When lithium nickel borate (LiNiBO$_{3}$) in P$\bar{6}$, no. 174 is calculated with r2SCAN+U (remark: the magnetic order is undecided), the largest local moment is 1.67 μB, the volume magnetization μ$_{0M}$ is 0.14 T and the ferromagnetic stabilization energy relative to the lowest competing magnetic order is -5 meV per magnetic atom. When Zn$_{4}$MnIn$_{2}$Te$_{8}$ in I$\bar{4}$m2, no. 119 is calculated with r2SCAN+rVV10, the largest local moment is 4.34 μB, the volume magnetization μ$_{0M}$ is 0.00 T and the ferromagnetic stabilization energy relative to the lowest competing magnetic order is -13 meV per magnetic atom. We ran DFT (r2SCAN) on Ag$_{16}$Cd$_{7}$NiSi$_{8}$O$_{32}$ in C2, no. 5 (remark: the magnetic order is undecided) and found that its largest local moment is 1.59 μB, its volume magnetization μ$_{0M}$ is 0.03 T and its ferromagnetic stabilization energy relative to the lowest competing magnetic order is 0.0 meV per magnetic atom. We ran DFT (r2SCAN) on Ti$_{4}$CrGe$_{3}$ in P$\bar{3}$1m, no. 162 and found that its largest local moment is 1.75 μB, its volume magnetization μ$_{0M}$ is 0.07 T, its spin polarization ratio at the Fermi energy (absolute value) is 37 % and its ferromagnetic stabilization energy relative to the lowest competing magnetic order is 38 meV per magnetic atom. We ran DFT (r2SCAN) on tetragonal Ce-Mn-Al compound CeMn4Al8 in I4/mmm and found that its largest local moment is 2.89 μB, its volume magnetization μ$_{0M}$ is 0.00 T and its spin polarization ratio at the Fermi energy (absolute value) is 0.00 %. We ran DFT (r2SCAN) on VS$_{4}$I in P$\bar{1}$, no. 2 and found that its largest local moment is 0.74 μB, its volume magnetization μ$_{0M}$ is 0.00 T, its spin polarization ratio at the Fermi energy (absolute value) is 0.00 % and its ferromagnetic stabilization energy relative to the lowest competing magnetic order is -39 meV per magnetic atom. When Hf$_{7}$TcO$_{16}$ in Fm$\bar{3}$m, no. 225 is calculated with r2SCAN0 (remark: the magnetic order is undecided), the largest local moment is 0.71 μB, the volume magnetization μ$_{0M}$ is 0.05 T and the ferromagnetic stabilization energy relative to the lowest competing magnetic order is -1 meV per magnetic atom. We ran DFT (r2SCAN) on Ca$_{7}$FeNb$_{8}$F$_{48}$ in P$\bar{1}$, no. 2 (remark: the magnetic order is undecided) and found that its largest local moment is 3.46 μB, its volume magnetization μ$_{0M}$ is 0.04 T and its ferromagnetic stabilization energy relative to the lowest competing magnetic order is -11 meV per magnetic atom. We ran r2SCAN+rVV10 on CsNi$_{2}$Se$_{2}$ in I4/mmm, no. 139 (remark: the magnetic order is undecided) and found that its largest local moment is 0.99 μB, its volume magnetization μ$_{0M}$ is 0.25 T, its spin polarization ratio at the Fermi energy (absolute value) is 44 % and its ferromagnetic stabilization energy relative to the lowest competing magnetic order is 1.5 meV per magnetic atom. We ran DFT (r2SCAN) on Fe$_{4}$Ir in I4/m, no. 87 and found that its largest local moment is 2.94 μB, its volume magnetization μ$_{0M}$ is 2.25 T, its spin polarization ratio at the Fermi energy (absolute value) is 18 % and its ferromagnetic stabilization energy relative to the lowest competing magnetic order is 115 meV per magnetic atom. When Mn$_{5}$Ge in P$\bar{1}$, no. 2 is calculated with DFT (r2SCAN), the largest local moment is 3.71 μB, the volume magnetization μ$_{0M}$ is 0.00 T, the spin polarization ratio at the Fermi energy (absolute value) is 0.00 % and the ferromagnetic stabilization energy relative to the lowest competing magnetic order is -174 meV per magnetic atom. We ran PBE0 on Sr$_{3}$Mg$_{8}$Mn(PO$_{4}$)$_{8}$ in P$\bar{3}$, no. 147 (remark: the magnetic order is undecided) and found that its largest local moment is 4.37 μB and its volume magnetization μ$_{0M}$ is 0.08 T. We ran DFT (r2SCAN) on Gd$_{3}$Co$_{2}$Ge$_{7}$ in Cmmm, no. 65 and found that its largest local moment is 7.12 μB, its volume magnetization μ$_{0M}$ is 0.00 T, its spin polarization ratio at the Fermi energy (absolute value) is 0.00 % and its ferromagnetic stabilization energy relative to the lowest competing magnetic order is -11 meV per magnetic atom. When InV2O5 in Cmcm is calculated with hybrid DFT (HSE06) (remark: the magnetic order is undecided), the largest local moment is 1.15 μB, the volume magnetization μ$_{0M}$ is 0.36 T and the ferromagnetic stabilization energy relative to the lowest competing magnetic order is 1 meV per magnetic atom. When FeZr$_{11}$Sn$_{4}$O$_{32}$ in P1, no. 1 is calculated with DFT (r2SCAN) (remark: the magnetic order is undecided), the largest local moment is 3.11 μB, the volume magnetization μ$_{0M}$ is 0.08 T and the ferromagnetic stabilization energy relative to the lowest competing magnetic order is 0.0 meV per magnetic atom. When LaCoNi$_{4}$ in Cmmm, no. 65 is calculated with DFT (r2SCAN), the largest local moment is 1.92 μB, the volume magnetization μ$_{0M}$ is 0.44 T, the spin polarization ratio at the Fermi energy (absolute value) is 58 % and the ferromagnetic stabilization energy relative to the lowest competing magnetic order is 26 meV per magnetic atom. As measured, Co3B (Pnma) has an ordered moment of 1.116 μB (for Co, saturation magnetization) and a net moment of 0.825 μB/atom (at a low temperature, on a bulk sample). We ran DFT (r2SCAN) on tricobalt boride (Co$_{3}$B) in Pnma, no. 62 and found that its largest local moment is 1.52 μB, its volume magnetization μ$_{0M}$ is 1.34 T and its spin polarization ratio at the Fermi energy (absolute value) is 62 %. When Ba$_{24}$Sr$_{11}$CrO$_{36}$ in Pm, no. 6 is calculated with r2SCAN0 (remark: the magnetic order is undecided), the largest local moment is 3.11 μB and the volume magnetization μ$_{0M}$ is 0.03 T. When perovskite gadolinium scandium oxide is calculated with DFT (r2SCAN), the largest local moment is 6.85 μB, the volume magnetization μ$_{0M}$ is 0.00 T and the ferromagnetic stabilization energy relative to the lowest competing magnetic order is -2 meV per magnetic atom. When Gd$_{8}$Ga$_{7}$BO$_{24}$ in P$\bar{1}$, no. 2 is calculated with DFT (r2SCAN) (remark: the magnetic order is undecided), the largest local moment is 6.87 μB, the volume magnetization μ$_{0M}$ is 0.00 T and the ferromagnetic stabilization energy relative to the lowest competing magnetic order is -2 meV per magnetic atom. We ran DFT (r2SCAN) on Sc$_{3}$Se in Cmcm, no. 63 (remark: the magnetic order is undecided) and found that its largest local moment is 0.19 μB, its volume magnetization μ$_{0M}$ is 0.00 T, its spin polarization ratio at the Fermi energy (absolute value) is 0.00 % and its ferromagnetic stabilization energy relative to the lowest competing magnetic order is -1 meV per magnetic atom. We ran hybrid DFT (HSE06) on Lu$_{2}$MnTiO$_{6}$ in P2$_{1}$/c, no. 14 and found that its largest local moment is 4.16 μB, its volume magnetization μ$_{0M}$ is 0.00 T and its ferromagnetic stabilization energy relative to the lowest competing magnetic order is -3 meV per magnetic atom. When CeAl$_{2}$Ge$_{2}$ in P$\bar{3}$m1, no. 164 is calculated with DFT (r2SCAN) (remark: the magnetic order is undecided), the largest local moment is 1.01 μB, the volume magnetization μ$_{0M}$ is 0.00 T, the spin polarization ratio at the Fermi energy (absolute value) is 0.00 % and the ferromagnetic stabilization energy relative to the lowest competing magnetic order is -2 meV per magnetic atom. When Ge$_{2}$IrSi$_{21}$O$_{48}$ in C2, no. 5 is calculated with DFT (r2SCAN) (remark: the magnetic order is undecided), the largest local moment is 0.39 μB, the volume magnetization μ$_{0M}$ is 0.01 T and the ferromagnetic stabilization energy relative to the lowest competing magnetic order is 0.0 meV per magnetic atom.